DFT results

Ga2AsSb [P3m1] by HSE06 → calculated band-gap energy 0.17 eV [observed: GaAs0.5Sb0.5 (alloy, F-43m): band gap 0.81 eV]
CuAlSTe [Cc], +1% (001) biaxial strain by AM05 → calculated band-gap energy 1.23 eV
pyrite-type GeN2, pressurized to 10 GPa by HSE06 → calculated band-gap energy 4.25 eV
CsBaCl3 [P4/mbm], constrained to the CsSrCl3 lattice by HSE06 → calculated band-gap energy 6.55 eV
InAlP2 [P3m1], pressurized to 1 GPa by HSE06 → calculated band-gap energy 2.19 eV [observed: Al0.5In0.5P (alloy, F-43m): smallest direct gap 2.69 eV (film, 5 K)]
ScAl5N6 [P-4m2] by r²SCAN → calculated band-gap energy 3.11 eV
Ga2AlPAs2 [I-4m2], +1.6% biaxial strain in the (001) plane by DD-r2SCANH → calculated band-gap energy 1.93 eV
AgHg2AlTe4 [I-42m], at 3 GPa by GW (G₀W₀@r2SCAN) → calculated band-gap energy 1.16 eV
SnGeSTe [Cm] by HSE06 → calculated band-gap energy 0.53 eV
lithium indium oxide [P3m1] by B1WC → calculated band-gap energy 3.72 eV [observed: LiInO2 (I41/amd): optical gap 4.0 eV (from a Tauc plot, at an unstated temperature, by diffuse reflectance, on a powder)]
NaAg3ZrSe4 [P-43m], -2% (111) biaxial strain by HSE06 → calculated band-gap energy 2.15 eV
SrCu3O4 [Cmmm], -0.5% [010] uniaxial strain by PBEsol+DMFT → calculated band-gap energy 0.00 eV
A-type yttria, pressurized to 8 GPa by HSE12+SOC → calculated band-gap energy 6.33 eV [observed: Y2O3 (cubic, Ia-3) at ambient pressure: band gap 5.6 eV]
Ag2Cd2In2TeSe5 [P1], constrained to the Ag2Zn2In2TeSe5 lattice by HSE06 (remark: doubtful: this method may have relaxed the cell to another structure than the given one) → calculated band-gap energy 0.87 eV
Ag2AlAsS4 [P1], ε_biax = +2.4% in the (001) plane, all other strains zero by HSE06 → calculated band-gap energy 2.06 eV
NiRhF6 [R-3], +2.4% biaxial strain in the (0001) plane by sX-LDA → calculated band-gap energy 2.75 eV
HfIrCu [Cmcm], -2.25% biaxial strain in the (010) plane, other dimensions held by HSE06 → calculated band-gap energy 0.00 eV
K2CdO2 [I4/mmm] by M11 → calculated band-gap energy 8.01 eV
Ni2AuGa [P4/mmm], +2.4% biaxial strain in the (001) plane, other dimensions held by HSE12s → calculated band-gap energy 0.00 eV
LiScSnPbO6 [R3] by M06-SX → calculated band-gap energy 3.40 eV
thallium hexafluoroantimonate [C2/m] by HSE06 → calculated band-gap energy 5.46 eV
ZrCoGe2Si2 [R3m], constrained to the TiCoGe2Si2 lattice by r2SCAN+rVV10 → calculated band-gap energy 0.00 eV
BaScS2F [P4/mmm] by PBEsol → calculated band-gap energy 1.18 eV
Sc2PtAg [P4/mmm] by HSE12s → calculated band-gap energy 0.00 eV